KCd6(P3O10)(P2O7)2 (P21/m): theory against experiment

### Volume
| source | value | notes |
|---|---|---|
| expt. | 12.64 Å³/atom | 293 K, diffraction |
| r²SCAN | 12.81 Å³/atom | calculated |